Calculated properties

AuBiCuPd (F$\bar{4}$3m), under 5 GPa pressure
functional: PET-OMAD-S (machine-learned potential)
cell volume per atom: 16.7 Å³ per atom

CoTe (cobalt(II) telluride) (P6$_{3}$/mmc), lattice fixed to that of CrTe
functional: WC
near-Fermi-level density of states (DOS, window half-width ≈ 0.2 eV): 1.515 states/eV per atom
Fermi-surface average of v$_{F}$: 2.230 10⁵ m/s
spin polarisation in the vicinity of the Fermi level: -42.61 %
maximum local spin moment: 1.598 μB

Co$_{2}$Fe$_{2}$Pt (R3m)
functional: r2SCAN
formation energy from the elements: -0.01 eV/atom

BiNbSe$_{4}$ (P$\bar{6}$m2)
functional: LDA
near-Fermi-level density of states (DOS, window half-width ≈ 0.2 eV): 0.825 states/eV per atom

NbSi$_{4}$W (P2$_{1}$/m), (001) biaxial strain, ε = +1.2%
functional: PBEsol
cell volume per atom: 14.2 Å³ per atom

MoNb$_{3}$S$_{7}$Se (P3m1), (0001) biaxial strain, ε = +1.5%
functional: r2SCAN
calculated E$_{g}$: 0.00 eV

AlC$_{2}$GaW$_{4}$ (P$\bar{6}$m2), -0.5% uniaxial deformation along [0001]
functional: PBEsol
near-Fermi-level density of states (DOS, window half-width ≈ 0.2 eV): 0.547 states/eV per atom
strain energy: 0.215 meV/atom
tension-positive uniaxial stress: -0.959 GPa

HgBr (mercury(I) bromide) (I4$_{1}$/amd)
functional: PBEsol+D3(BJ)
cell volume per atom: 26.6 Å³ per atom
lab value: HgBr (I4/mmm): volume 30.00 Å³/atom (diffraction)

GeO$_{4}$Sn (Cmmm)
functional: PBE
Hill shear modulus: 98.71 GPa
modulus of elasticity (Hill average): 252.0 GPa
Poisson's ratio ν$_{H}$ in the Hill approximation: 0.277
longitudinal wave velocity of the polycrystalline aggregate: 7.104 km/s
S-wave velocity of the polycrystalline material: 3.948 km/s

HfSi$_{4}$Ti$_{3}$ (Pm), (001) biaxial strain, ε = +0.5%
functional: PBEsol
length of lattice vector a: 5.061 Å
cell length b: 3.672 Å
lattice constant c: 6.536 Å
crystallographic density D$_{x}$: 5.939 g/cm³
mean nearest-neighbour distance: 2.499 Å
shortest center-to-vertex distance in the Ti coordination polyhedron: 2.549 Å

GeO$_{6}$TiZr (P3m1)
functional: PBEsol
calculated direct gap E$_{g}$,dir: 1.581 eV

Hf$_{3}$O$_{8}$Zr (Amm2), -2.4% uniaxial deformation along [010]
functional: PET-OMAD-S (machine-learned potential)
cell volume per atom: 10.8 Å³ per atom

Cd$_{3}$Zn$_{5}$ (Pmm2), under 3 GPa pressure
functional: PBEsol
near-Fermi-level density of states (DOS, window half-width ≈ 0.2 eV): 0.252 states/eV per atom

MgHfO$_{3}$ (magnesium hafnate) (R3c)
functional: PBEsol
compression modulus: 166 GPa

GeMgSb$_{2}$Zn (P$\bar{6}$m2), under 0.5 GPa pressure
functional: r2SCAN
near-Fermi-level density of states (DOS, window half-width ≈ 0.2 eV): 0.349 states/eV per atom

GeSi (Pmma), (100) biaxial strain, ε = -1.2%
functional: GFN1-xTB (tight binding)
cell volume per atom: 22.8 Å³ per atom

BiCuH$_{4}$ (Cmmm)
functional: LDA
cell volume per atom: 10.6 Å³ per atom

Ag$_{3}$InO$_{2}$ (R$\bar{3}$m)
functional: PBE+D3(BJ)
near-Fermi-level density of states (DOS, window half-width ≈ 0.2 eV): 0.145 states/eV per atom

kesterite CZTSe, +2% uniaxial deformation along [110]
functional: PBEsol
cell volume per atom: 22.9 Å³ per atom
lab value: unstrained Cu2ZnSnSe4 (I-42m): volume 22.93 Å³/atom (diffraction)

BaCu3Ga4 (P4/mmm)
functional: PW91
near-Fermi-level density of states (DOS, window half-width ≈ 0.2 eV): 0.449 states/eV per atom

In6O (R-3m)
functional: r2SCAN
cell volume per atom: 30.6 Å³ per atom

GeO$_{6}$Si$_{2}$ (C222), +2% uniaxial deformation along [001]
functional: PBE
cell volume per atom: 15.1 Å³ per atom

WMo3S8 (Pmm2), +0.8% biaxial strain in the (001) plane
functional: PBE+D3(BJ)
longest Mo bond length in the first coordination shell: 2.406 Å
out-of-plane strain normal to (001): -0.219 %

AsIn$_{2}$Sb (P$\bar{4}$m2)
functional: vdW-DF-cx
remark: doubtful
Hill shear modulus: 20.43 GPa
modulus of elasticity (Hill average): 53.50 GPa
stiffness matrix element C11: 76.56 GPa
stiffness matrix element C12: 26.77 GPa
stiffness matrix element C13: 37.07 GPa
stiffness matrix element C33: 66.38 GPa

antifluorite lithia, (111) in-plane biaxial strain of +2%, no out-of-plane cell relaxation
functional: PET-MAD-S 1.6 (machine-learned potential)
wavenumber of the lowest-lying optical phonon at the Brillouin zone centre (negative if imaginary): 419.1 cm⁻¹

cubic lithium bismuthide, -2.25% uniaxial deformation along [111]
functional: r2SCAN
remark: without LO-TO splitting
ω$_{max}$(Γ): 342 cm⁻¹

InLi$_{2}$Pd (F$\bar{4}$3m), under 5 GPa pressure
functional: r2SCAN+SOC
near-Fermi-level density of states (DOS, window half-width ≈ 0.2 eV): 0.332 states/eV per atom
Fermi-surface average of v$_{F}$: 9.696 10⁵ m/s

Cd$_{2}$SSe (R3m)
functional: r2SCAN
Hill shear modulus: 16.26 GPa
modulus of elasticity (Hill average): 44.48 GPa
stiffness matrix element C11: 83.22 GPa
stiffness matrix element C12: 44.80 GPa
stiffness matrix element C13: 39.99 GPa

HfSi$_{4}$WZr$_{2}$ (Pm)
functional: PBEsol
cell volume per atom: 16.2 Å³ per atom

AlSe$_{3}$Y (R$\bar{3}$c)
functional: PET-OMat-S+D3(BJ) (machine-learned potential)
relative total energy (Imma phase taken as zero): 9.36 meV/atom

Mg$_{2}$O$_{3}$Zn (P$\bar{3}$m1), +1% uniaxial deformation along [0001]
functional: LDA
hole conductivity effective mass (directional harmonic mean): 1.062 m₀

Al$_{3}$GaP$_{4}$ (P$\bar{4}$3m), (111) in-plane biaxial strain of +1.6%, no out-of-plane cell relaxation
functional: PBE
remark: doubtful
CBM effective mass: 0.19 m₀